{"compound": "θ-Al2O3", "space_group": "C2/m", "system": "(110) surface, 8.6 Å film", "method": "HSE06@PBE", "EA [eV]": 2.87, "measured": "Al2O3 (amorphous): electron affinity 3 eV"}
{"compound": "MoWTaP₃ (010)", "space_group": "Amm2", "system": "slab thickness = 6.5 Å", "method": "r²SCAN", "near-Fermi-level density of states (DOS, window half-width ≈ 0.2 eV) [states/eV per atom]": 0.650}
{"compound": "rock-salt scandium nitride", "space_group": "Fm-3m", "system": "neutral point defect V_N, Sc-rich limit, 32-atom supercell", "method": "GGA-PBEsol", "defect formation enthalpy ΔHf [eV]": -0.62}
{"compound": "ordered Hg₀.₅Mg₀.₅Se₀.₅Te₀.₅ (11-20)", "space_group": "R3m", "system": "slab thickness = 6.7 Å", "method": "r2SCAN+D4", "ionization potential (IP) [eV]": 5.60}
{"compound": "Nb₃ZrN₄", "space_group": "Pm-3m", "method": "SevenNet-0 (machine-learned potential)", "atomic volume [Å³/atom]": 11.4}
{"compound": "Mg3P2", "space_group": "P-3m1", "system": "(11-20) surface, 10.3 Å film", "method": "PBE0@PBE", "ionization potential (IP) [eV]": 5.13}
{"compound": "HfZrS2Te2", "system": "P substituting for S (next to 2 Hf and 1 Zr) in a sheet, 1 in 12", "method": "GGA-PBE", "length of lattice vector a [Å]": 3.811, "lattice parameter b [Å]": 6.600, "z_max − z_min of the atomic positions [Å]": 3.323, "mean dopant-site bond length (CN = 3) [Å]": 2.523, "change in the in-plane area per atom [%]": 0.790}
{"compound": "ordered In₀.₅Ga₀.₅N", "space_group": "P3m1", "system": "point defect Zn_In, 1 out of 9", "method": "GGA-PBE", "computed largest eigenvalue gap in the neighborhood of the Fermi level [eV]": 0.272, "computed E_LUMO − E_HOMO [eV]": 0.000, "measured": "In0.5Ga0.5N (alloy, wurtzite, P63mc): band gap 1.75 eV (film, 295 K, optical absorption)"}
{"compound": "ZnGa₂Se₄ (zinc gallium selenide)", "space_group": "I-4", "system": "point defect Sb_Zn, +3% (001) epitaxial strain, dopant fraction 1/5", "method": "DFT-LDA", "remark": "doubtful: the moment doesn't fit the electron count, so bands are partly filled on this k-mesh", "computed largest eigenvalue gap in the neighborhood of the Fermi level [eV]": 1.059, "computed E_LUMO − E_HOMO [eV]": 0.000, "measured": "undoped ZnGa2Se4 (defect chalcopyrite, I-4): band gap 2.2 eV (298 K, approximate)"}
{"compound": "D022 zirconium trialuminide", "system": "point defect Hg_Al (site 2 of 2), 1 out of 27", "method": "PET-OMAD-S (machine-learned potential)", "substitution energy [eV]": 0.58}
{"compound": "K2ReICl5", "space_group": "I4mm", "method": "GGA-PBE", "ρ_calc [g/cc]": 3.392, "avg. NN distance rNN [Å]": 2.696, "length of lattice vector a [Å]": 7.289, "lattice parameter c [Å]": 10.48, "mean nearest-neighbour distance of I [Å]": 2.732, "mean nearest-neighbour distance of Cl [Å]": 2.374}
{"compound": "AlGa₂PAs₂ (11-20)", "space_group": "P3m1", "system": "slab thickness = 10.0 Å", "method": "GGA-PBE", "avg. NN distance rNN [Å]": 2.414, "film thickness (nucleus to nucleus) [Å]": 8.594, "shortest interatomic distance [Å]": 2.335}
{"compound": "ordered Ge₁.₅Si₁.₅N₄", "space_group": "P-6", "system": "neutral point defect Ge_Si, calculated in a cell of 28 atoms", "method": "GGA-PBE", "average outward displacement of the defect's nearest neighbors [Å]": 0.082, "maximum host-atom displacement Δr_max [Å]": 0.092}
{"compound": "In₃NAs₂", "space_group": "Imm2", "method": "GGA-PBEsol", "atomic volume [Å³/atom]": 23.2}
{"compound": "LaFeSi", "space_group": "P4/nmm", "system": "neutral La interstitial, 24-atom cell", "method": "r²SCAN", "near-Fermi-level density of states (DOS, window half-width ≈ 0.4 eV) [states/eV per atom]": 0.645}
{"compound": "ordered GaTe₀.₅Se₀.₅", "space_group": "Cm", "system": "atomically thin sheet, number of layers: 2", "method": "PBE+D3(BJ)", "avg. NN distance rNN [Å]": 2.517, "z_max − z_min of the atomic positions [Å]": 9.091}